Simulation summary

VTi2NbSi8 [Amm2], on the lattice of HfTi2NbSi8
functional: PBEsol
mean density of states in a window of roughly ±0.4 eV centred on EF: 0.472 states/eV per atom

TaNb3C4 [Pmm2], on the lattice of TaNb3N4
functional: PBE
mean density of states in a window of roughly ±0.4 eV centred on EF: 0.262 states/eV per atom

Nb2CN [Pmmm], Pmmm order
functional: r2SCAN
remark: doubtful
mean density of states in a window of roughly ±0.4 eV centred on EF: 0.434 states/eV per atom

hexagonal TaNbP2 [P-6]
functional: RPBE
mean density of states in a window of roughly ±0.4 eV centred on EF: 0.426 states/eV per atom

hexagonal BaScIr6Si4 [P6/mmm]
functional: PBEsol
remark: doubtful
mean density of states in a window of roughly ±0.4 eV centred on EF: 0.337 states/eV per atom

hexagonal CrB2 [P6_3/mmc], at 8 GPa
functional: r2SCAN
mean density of states in a window of roughly ±0.4 eV centred on EF: 0.323 states/eV per atom

monoclinic Ti4Pt3NiSi8 [Pm], [001] axis strained by +2%, remaining dimensions unchanged
functional: PBE
mean density of states in a window of roughly ±0.4 eV centred on EF: 0.597 states/eV per atom
ΔE vs. the undeformed cell: 3.713 meV per atom
uniaxial stress σ (positive in tension): 3.650 GPa

trigonal Mn5Pd [P-3m1]
functional: r2SCAN
mean density of states in a window of roughly ±0.4 eV centred on EF: 1.275 states/eV per atom

IrCu3Al8 [C222], +3% biaxial strain in the (010) plane
functional: r2SCAN
mean density of states in a window of roughly ±0.4 eV centred on EF: 0.371 states/eV per atom
average of the two in-plane principal stresses (tension taken as positive): 5.129 GPa

PdCrO2 [C2/m]
functional: PBEsol
mean density of states in a window of roughly ±0.4 eV centred on EF: 0.323 states/eV per atom
maximum spin magnetic moment on a single atom: 2.533 μB
expt.: PdCrO2 (delafossite, R-3m): ordered moment 2.2 μB (single crystal, for Cr, 2 K, single-crystal neutron diffraction)

cubic V2C [Fd-3m], keeping the Ti2C lattice
functional: PBE
remark: doubtful
mean density of states in a window of roughly ±0.4 eV centred on EF: 1.219 states/eV per atom

tetragonal CrNbS2O10 [P4], +3% uniaxial deformation along [100]
functional: PBEsol
remark: doubtful
mean density of states in a window of roughly ±0.4 eV centred on EF: 0.265 states/eV per atom
spin polarization near the Fermi level: 50.23 %

orthorhombic Nb3TiO8 [Cmmm], -4.5% uniaxial deformation along [010]
functional: r2SCAN
mean density of states in a window of roughly ±0.4 eV centred on EF: 0.489 states/eV per atom
ΔE vs. the undeformed cell: 35.84 meV per atom
uniaxial stress σ (positive in tension): -20.30 GPa

hexagonal W6ZnSiSe6 [P-6], +0.75% uniaxial deformation along [0001]
functional: LAK
mean density of states in a window of roughly ±0.4 eV centred on EF: 0.284 states/eV per atom

orthorhombic Ti2NbCo8Cu [Pmm2], under biaxial strain of -2% in the (001) plane
functional: r2SCAN
mean density of states in a window of roughly ±0.4 eV centred on EF: 1.251 states/eV per atom
ΔE vs. the undeformed cell: 11.56 meV per atom
average of the two in-plane principal stresses (tension taken as positive): -7.973 GPa

monoclinic IrPd7Ge2Si6 [Pm]
functional: PBEsol
mean density of states in a window of roughly ±0.4 eV centred on EF: 0.270 states/eV per atom

orthorhombic Ca2In [Pnma]
functional: PBEsol
mean density of states in a window of roughly ±0.4 eV centred on EF: 0.782 states/eV per atom

tetragonal NbWCr2N2 [P4/nmm], P4/nmm ordering, 0% unlike pairs
functional: WC
mean density of states in a window of roughly ±0.4 eV centred on EF: 0.473 states/eV per atom

monoclinic Mo4Se3Te5 [Pm]
functional: r²SCAN+D3(BJ)
mean density of states in a window of roughly ±0.4 eV centred on EF: 0.274 states/eV per atom

monoclinic CoNi7SiGe7 [Cm]
functional: PBEsol
remark: doubtful: the average over energy may be far from the value at the Fermi level itself, and can even change the other way
mean density of states in a window of roughly ±0.4 eV centred on EF: 0.315 states/eV per atom

cubic CaMgPt6O8 [Pm-3], +3% biaxial strain in (110), no Poisson relaxation
functional: PBEsol
remark: doubtful
mean density of states in a window of roughly ±0.4 eV centred on EF: 0.259 states/eV per atom

orthorhombic W2MoVS8 [Pmm2], under biaxial strain of -0.75% in the (010) plane
functional: LDA
mean density of states in a window of roughly ±0.4 eV centred on EF: 0.239 states/eV per atom
ΔE vs. the undeformed cell: 1.724 meV per atom
average of the two in-plane principal stresses (tension taken as positive): -2.240 GPa

cubic K3W4O12 [Im-3m], [001] axis strained by +2%, remaining dimensions unchanged
functional: PBEsol
mean density of states in a window of roughly ±0.4 eV centred on EF: 0.179 states/eV per atom
ΔE vs. the undeformed cell: 7.469 meV per atom
uniaxial stress σ (positive in tension): 9.371 GPa

tetragonal HfTiV4H8 [I-4]
functional: LAK
mean density of states in a window of roughly ±0.4 eV centred on EF: 0.438 states/eV per atom

Y3Pd4 [R-3], +1.5% uniaxial strain along [0001]
functional: r2SCAN
mean density of states in a window of roughly ±0.4 eV centred on EF: 0.495 states/eV per atom
ΔE vs. the undeformed cell: 1.331 meV per atom
uniaxial stress σ (positive in tension): 1.394 GPa

orthorhombic V2Se5 [Pbam], at 3 GPa
functional: r2SCAN
mean density of states in a window of roughly ±0.4 eV centred on EF: 0.585 states/eV per atom
spin polarization near the Fermi level: 33.32 %
maximum spin magnetic moment on a single atom: 1.325 μB

HfZr5N6 [C2/m]
functional: PBE
mean density of states in a window of roughly ±0.4 eV centred on EF: 0.301 states/eV per atom

rhombohedral YMo6S8 [R-3]
functional: LAK
remark: doubtful
mean density of states in a window of roughly ±0.4 eV centred on EF: 0.270 states/eV per atom

tetragonal Li6SiWS8 [P-42m]
functional: r2SCAN
mean density of states in a window of roughly ±0.4 eV centred on EF: 0.427 states/eV per atom

Cd6S3Se2Te [P4/mmm], at 4 GPa
functional: PBE+D3(BJ)
remark: doubtful
mean density of states in a window of roughly ±0.4 eV centred on EF: 0.143 states/eV per atom

hexagonal HfTaAl3C4 [P-6m2]
functional: AM05
mean density of states in a window of roughly ±0.4 eV centred on EF: 0.133 states/eV per atom

trigonal PbMo5Ge6 [P3m1]
functional: r2SCAN
mean density of states in a window of roughly ±0.4 eV centred on EF: 0.547 states/eV per atom